Computed values

With PET-OMat-S (machine-learned potential), we obtain for BiLi2Na (space group Fm-3m) a ΔHf of -0.5 eV/atom.

With DFT (r2SCAN), we obtain for AlGaNP (space group Pmm2) a ΔHf of -0.6 eV/atom.

Calculations on A15 Mo3Si (space group Pm-3n) with DFT-LDA yield a ΔHf of -0.4 eV/atom. Experiment gives it a formation enthalpy of -116.4 kJ/mol (298 K, Knudsen effusion).

With DFT (r2SCAN), we obtain for HfTaC2 (space group P-3m1) a ΔHf of -0.5 eV/atom.

With r2SCAN+SOC, we obtain for D019 Ti3In (space group P63/mmc) (remark: doubtful: it includes the strain energy of another functional's geometry) a ΔHf of -0.2 eV/atom.

Calculations on LaAl2Ga2 (space group P-3m1) with PET-OMat-S (machine-learned potential) yield a ΔHf of -0.3 eV/atom.

With LAK, we obtain for CsO3Br (space group R3m) (remark: doubtful: it includes the strain energy of another functional's geometry) a ΔHf of -0.8 eV/atom. In experiments on it, the formation enthalpy is -374.5 kJ/mol (single crystal, 298 K).

With MACE-MPA-0 (machine-learned potential), we obtain for AlCuNi (space group I4mm) a ΔHf of -0.4 eV/atom.

Calculations on LuY2B6 (space group R-3m) with DFT (PBE) yield a ΔHf of -0.6 eV/atom.

With SCAN, we obtain for tetragonal TlInSe2 (space group I4/mcm) (remark: doubtful: it includes the strain energy of another functional's geometry) a ΔHf of -0.6 eV/atom.

Calculations on BiLa4Sb3 (space group Pm-3m) with PET-OMAD-S (machine-learned potential) yield a ΔHf of -1.0 eV/atom.

With SCAN, we obtain for Ga2Y (space group P6/mmm) (remark: doubtful: it includes the strain energy of another functional's geometry) a ΔHf of -0.8 eV/atom. In the lab, it shows a formation enthalpy of -204 kJ/mol (give or take 0.024, by direct synthesis calorimetry).

With PET-MAD-S 1.6+D3(BJ) (machine-learned potential), we obtain for GaBP2 (space group R3m) a ΔHf of -0.3 eV/atom.

Calculations on Ag3RbBr4 (space group Pm-3m) with DFT (r2SCAN) (remark: doubtful: it includes the strain energy of another functional's geometry) yield a ΔHf of -0.8 eV/atom.

Calculations on SnAgPd2 (space group P-6m2) with vdW-DF-cx yield a ΔHf of -0.1 eV/atom.

Calculations on MoTaC2 (space group P-3m1) with DFT (PBEsol) yield a ΔHf of -0.1 eV/atom.

With PET-OMat-S (machine-learned potential), we obtain for PtTiSi (space group F-43m) a ΔHf of -1.0 eV/atom.

Calculations on RuTiCN (space group P3m1) with WC yield a ΔHf of -0.4 eV/atom.

Calculations on NbHfCN (space group P3m1) with DFT (r2SCAN) yield a ΔHf of -1.2 eV/atom.

With PET-OMat-S (machine-learned potential), we obtain for Al2InN2As (space group I-4m2) a ΔHf of -0.4 eV/atom.

With SCAN, we obtain for HfSiC2 (space group P-4m2) (remark: doubtful: it includes the strain energy of another functional's geometry) a ΔHf of -0.1 eV/atom.

With SevenNet-l3i5 (machine-learned potential), we obtain for AlCuAu2 (space group I-4m2) a ΔHf of -0.2 eV/atom.

With DFT (PBE), we obtain for ZrPt3 (space group P63/mmc) (remark: doubtful: it includes the strain energy of another functional's geometry) a ΔHf of -1.0 eV/atom.

Calculations on TiMoN2 (space group P-6m2) with DFT (PBEsol) yield a ΔHf of -1.1 eV/atom.